DFT results

With optB88-vdW, we obtain for Cs2Li2ZrSe4 [C222] a volume of 31.9 Å^3/atom.
With GGA-PBEsol, we obtain for Au4In3Sb2Sn3 [R3m] (+0.5% (0001) biaxial strain) a volume of 24.6 Å^3/atom.
With SevenNet-0 (machine-learned potential), we obtain for Ba4SrCaN2Bi2 [Cmmm] a volume of 32.8 Å^3/atom.
Calculations on LaPd6Zr [P4/mmm] (uniaxial [100] strain of -0.75%) with r2SCAN-L yield a volume of 17.5 Å^3/atom.
Calculations on CdPbSSe [R3m] with PET-OMAD-S (machine-learned potential) yield a volume of 23.8 Å^3/atom.
Calculations on TaNiGa [Cmcm] with r²SCAN yield a volume of 14.2 Å^3/atom.
Calculations on As2CsO8Ta [C2/m] with HSE06 yield a volume of 18.6 Å^3/atom.
With HSE06, we obtain for Al2HfTi2Zn2 [C2/m] (+2.25% (001) biaxial strain) a volume of 17.0 Å^3/atom.
With GGA-PBEsol, we obtain for BaNi3 [R-3m] (+3% (0001) biaxial strain) a volume of 19.6 Å^3/atom.
Calculations on KO4Se [P-1] (uniaxial [100] strain of +1.5%) with HSE06 yield a volume of 18.3 Å^3/atom.
Experimentally, C12H8AgN5O3 (C2) has a volume of 11.46 Å³/atom (293 K, diffraction). With HSE06+D3(BJ), we obtain for C12H8AgN5O3 [C2] a volume of 11.1 Å^3/atom.
With HSE06, we obtain for ordered Hf0.75Zr0.25O2 [Cc] a volume of 9.8 Å^3/atom.
Measurements on unstrained Si2Ta (P6422) find a volume of 14.47 Å³/atom (diffraction). With GGA-PBEsol, we obtain for C40 Si2Ta (-1.5% (0001) biaxial strain) a volume of 14.0 Å^3/atom.
Calculations on TaPt3Se8 [C2/m] (at 8 GPa) with HSE06+D3(BJ) yield a volume of 18.3 Å^3/atom.
With GGA-PBEsol, we obtain for ordered Hg0.25Zn0.75S0.5Te0.5 [R3m] a volume of 24.8 Å^3/atom.
Measurements on unstrained BaCoO2 (P3121) find a volume of 16.62 Å³/atom (diffraction). Calculations on BaCoO2 [Cmme] (-1.5% biaxial strain in the (010) plane) with GGA-PBEsol yield a volume of 13.9 Å^3/atom.
With GGA-PBEsol, we obtain for PtRhV4 [F-43m] (+2.4% (001) biaxial strain) a volume of 13.5 Å^3/atom.
With r²SCAN, we obtain for Au6InSn [Pmmm] a volume of 19.3 Å^3/atom.
With r²SCAN, we obtain for RuCo2Ni2Si10 [R3m] (at 3 GPa) a volume of 12.9 Å^3/atom.
Calculations on NbRh4Al5 [P4/mmm] with GGA-PBEsol yield a volume of 13.8 Å^3/atom.
Calculations on BiSb3Y4 [Cmmm] (4 GPa) with PET-OMat-S (machine-learned potential) yield a volume of 28.5 Å^3/atom.
With LDA, we obtain for Au2InLaZn2 [C2/m] a volume of 19.8 Å^3/atom.
Calculations on S8Si3Zr [P-3m1] with r2SCAN+D3(BJ) yield a volume of 19.3 Å^3/atom.
Experiment gives C6H4F4I2N2 (P-1) a volume of 15.10 Å³/atom (180 K, diffraction). Calculations on C6H4F4I2N2 [P-1] with r2SCAN+D3(BJ) yield a volume of 14.5 Å^3/atom.